[PET-MAD-S 1.6 (machine-learned potential)] ordered Ba0.5Ca0.5Mg2Bi2 [Cmme]: shear modulus (Hill average) = 9.62 GPa, Young's modulus (Hill average) = 26.52 GPa, Poisson's ratio (Hill average) = 0.378, longitudinal speed of sound in a polycrystal = 2.873 km/s, transverse speed of sound in a polycrystal = 1.273 km/s, elastic Debye temperature = 136.1 K
[r2SCAN] La2Rh4CoBi3 [P-4m2]: bulk modulus = 111 GPa
[MS-PBEl] Mg2CdY3Cu3 [Amm2], -2.25% biaxial strain in the (001) plane: computed band gap = 0.0 eV
[PBEsol] ordered Sn0.25Ge0.5Si0.25O2 [Cmmm]: volume = 10 Å³/atom
[SevenNet-l3i5 (machine-learned potential)] ordered Mg0.8Zn0.2Se0.2Te0.8 [R3m]: bulk modulus = 36 GPa
[PBEsol] Ag2In2GaSn3 [C222], -1% biaxial strain in the (100) plane: density of states within about 0.2 eV of the Fermi level = 0.372 states/eV per atom
[SOGGA11] Ga4NPAs2 [C2] (remark: doubtful: the gap is so narrow that the bands may be crossed or inverted): computed band gap = 0.1 eV
[HSE06] NbTaGe [I4/mmm]: elastic constant C33 = 392.5 GPa, elastic constant C44 = 50.05 GPa, Poisson's ratio (Hill average) = 0.352
[r2SCAN+rVV10] rhombohedral BiFeO3, +5.4% shear strain between [1-100] and [11-20]: mean electron effective mass = 4.22 m_e
[r2SCAN] C14H12N2O4 [P-1] (remark: doubtful): mean electron effective mass = 3.08 m_e
[SevenNet-l3i5 (machine-learned potential)] ordered Zn0.5Hg0.5Se0.5Te0.5 [P3m1]: formation energy = -0.4 eV/atom
[PBEsol] BaTiPb2O6 [P4mm]: mean electron effective mass = 0.25 m_e
[HSE06] AlB4N3As2 [R3m]: density of states within about 0.2 eV of the Fermi level = 0.027 states/eV per atom
[rMS-RPBEl] Nb4CrMn3 [P4/mmm] (remark: doubtful: it includes the strain energy of another functional's geometry): formation energy = -0.1 eV/atom
[PBEsol] hexagonal Fe3Ge, +2.4% uniaxial strain along [0001]: volume = 12 Å³/atom; vs measured: unstrained Fe3Ge (P63/mmc): volume 12.21 Å³/atom (diffraction)
[HSE06] ordered Mg0.2Hg0.4Zn0.4Se [I-4m2]: computed smallest direct gap = 1.352 eV
[r2SCAN] PdAg2Cu3Sn6 [P3m1], -1% uniaxial strain along [0001]: mean transverse strain = 0.285 %
[PET-OMat-S (machine-learned potential)] CdAl2O4 [Imma], on the lattice of CdFe2O4: shear modulus (Hill average) = 55.85 GPa, Young's modulus (Hill average) = 141.0 GPa, Poisson's ratio (Hill average) = 0.263, longitudinal speed of sound in a polycrystal = 6.247 km/s, transverse speed of sound in a polycrystal = 3.545 km/s, elastic Debye temperature = 508.4 K
[rVV10] C10H8I2N2Pt [C2/c] (remark: doubtful): hole mass (harmonic mean over directions) = 2.758 m_e
[rev-vdW-DF2] Pt3S4 [C2/m]: volume = 17 Å³/atom
[r2SCAN] Mg2InSbO6 [R3], -1% uniaxial strain along [0001]: median energy of the optical transitions = 9.876 eV, energy relative to the unstrained cell = 0.889 meV/atom, uniaxial stress, positive in tension = -2.249 GPa
[r2SCAN-L] LiBiO3 [R3c]: computed smallest direct gap = 0.976 eV; vs measured: LiBiO3 (Pccn): optical gap 1.63 eV (diffuse reflectance)
[r2SCAN] ordered Sn0.5625Si0.4375 [P3m1], +0.75% biaxial strain in the (0001) plane: density of states within about 0.4 eV of the Fermi level = 0.136 states/eV per atom, energy relative to the unstrained cell = 1.178 meV/atom, mean in-plane stress, positive in tension = 0.874 GPa
[HSE06] ordered Li2Si0.5Ge0.5S3 [Cm]: lattice constant a = 6.736 Å, lattice constant b = 11.45 Å, lattice constant c = 6.734 Å, density = 2.260 g/cm³, mean distance to the nearest neighbour = 2.214 Å, β of the conventional cell = 114.8 °